Computed values

Q: What does r²SCAN+rVV10 give for tetragonal Tl$_2$AgAsSe$_4$ in I$\bar{4}$2m?
A: The cell volume per atom is 26.7 Å³ per atom.

Experimentally, SbBr3 (Pnma) has a volume of 34.31 Å³/atom (diffraction).
Task: estimate the r²SCAN+D4 result for orthorhombic antimony tribromide in Pnma.
Answer: cell volume per atom 34.5 Å³ per atom

Task: estimate the r2SCAN result for trigonal Cs$_2$Bi$_2$Ga$_2$O$_7$ in P$\bar{3}$m1.
Answer: cell volume per atom 21.0 Å³ per atom

Task: estimate the r2SCAN result for tetragonal Sc$_2$Rh$_2$In in P4/mbm.
Answer: cell volume per atom 18.2 Å³ per atom

Task: estimate the rev-vdW-DF2 result for hexagonal InGaS$_2$ in P6$_3$mc.
Answer: cell volume per atom 24.3 Å³ per atom

Task: estimate the r2SCAN result for NbRe2Al in Fm-3m (no spin).
Answer: cell volume per atom 15.2 Å³ per atom

Experiment gives CeRhAs (Pnma) a volume of 19.92 Å³/atom (diffraction).
Q: What does r2SCAN give for cubic CeRhAs in F$\bar{4}$3m?
A: The cell volume per atom is 21.5 Å³ per atom.

Q: What does PBE give for rhombohedral Eu₂AsBr in R3̄m?
A: The cell volume per atom is 30.6 Å³ per atom.

When SrSnO3 (Pnma) is measured, the volume is 13.13 Å³/atom (diffraction).
Task: estimate the r²SCANh result for orthorhombic SrSnO3 in Pnma.
Answer: cell volume per atom 13.1 Å³ per atom

Q: What does r2SCAN give for rhombohedral NaLi$_4$F$_5$ in R$\bar{3}$m?
A: The cell volume per atom is 8.7 Å³ per atom.

Task: estimate the r2SCAN result for tetragonal CeFeSi in P4/nmm.
Answer: cell volume per atom 18.9 Å³ per atom

Task: estimate the r²SCAN+rVV10 result for triclinic Pb$_3$SiO$_5$ in P1.
Answer: cell volume per atom 15.9 Å³ per atom

Task: estimate the r²SCAN+rVV10 result for tetragonal Na$_4$WFe$_2$As$_4$ in I$\bar{4}$2m.
Answer: cell volume per atom 20.5 Å³ per atom

Q: What does r2SCAN give for rhombohedral Li$_2$RuOsO$_6$ in R3?
A: The cell volume per atom is 9.7 Å³ per atom.

Task: estimate the r²SCAN+U result for monoclinic Ca$_4$Mn$_3$SnO$_{12}$ in P2$_1$/c.
Answer: cell volume per atom 10.9 Å³ per atom

Q: What does r²SCAN+rVV10 give for rhombohedral LuCrSe$_3$ in R3c?
A: The cell volume per atom is 23.1 Å³ per atom.

As measured, Mn2V2O7 (C2/m) has a volume of 12.85 Å³/atom (diffraction).
Task: estimate the r²SCAN+U result for β-manganese pyrovanadate in C2/m.
Answer: cell volume per atom 12.7 Å³ per atom

Task: estimate the r2SCAN result for tetragonal RbCrF$_3$ perovskite.
Answer: cell volume per atom 15.2 Å³ per atom

Experiment gives YNi (Pnma) a volume of 20.34 Å³/atom (diffraction).
Task: estimate the r2SCAN result for orthorhombic YNi in Cmcm.
Answer: cell volume per atom 20.1 Å³ per atom

Q: What does PBE give for triclinic magnesium hydroxyphosphate in P$\bar{1}$?
A: The cell volume per atom is 11.2 Å³ per atom.

Task: estimate the r2SCAN result for orthorhombic K$_2$CoTe$_2$ in Ibam.
Answer: cell volume per atom 34.9 Å³ per atom

Task: estimate the r2SCAN result for tetragonal Na$_2$GaBO$_4$ in I$\bar{4}$.
Answer: cell volume per atom 10.6 Å³ per atom

Task: estimate the r2SCAN result for Mn5(SO4)6 in P-1.
Answer: cell volume per atom 12.8 Å³ per atom

Task: estimate the r2SCAN result for LiMnSbSe4 in I-4.
Answer: cell volume per atom 26.9 Å³ per atom

Task: estimate the r2SCAN result for WRuB2 in Imm2.
Answer: cell volume per atom 10.7 Å³ per atom

Task: estimate the r2SCAN result for tetragonal AgZn$_2$InTe$_4$ in I$\bar{4}$2m.
Answer: cell volume per atom 31.2 Å³ per atom

Q: What does r²SCAN+rVV10 give for orthorhombic TlBiHgTe$_3$ in Cmcm?
A: The cell volume per atom is 32.7 Å³ per atom.

Task: estimate the r2SCAN result for cubic Hf$_3$ZrBN$_3$ in Pm$\bar{3}$m.
Answer: cell volume per atom 12.2 Å³ per atom

Q: What does HSE06 give for monoclinic La$_2$Lu$_4$O$_9$ in C2/m?
A: The cell volume per atom is 14.3 Å³ per atom.

Task: estimate the PBE result for hexagonal LaRu$_2$Ga$_3$ in P6/mmm.
Answer: cell volume per atom 18.2 Å³ per atom

Q: What does r²SCAN+D4 give for monoclinic NbBr$_2$Cl$_2$ in Cm?
A: The cell volume per atom is 27.7 Å³ per atom.

In experiments on CoF3 (R-3c), the volume is 12.09 Å³/atom (diffraction).
Task: estimate the r²SCAN+U result for CoF3 in Ibam.
Answer: cell volume per atom 13.3 Å³ per atom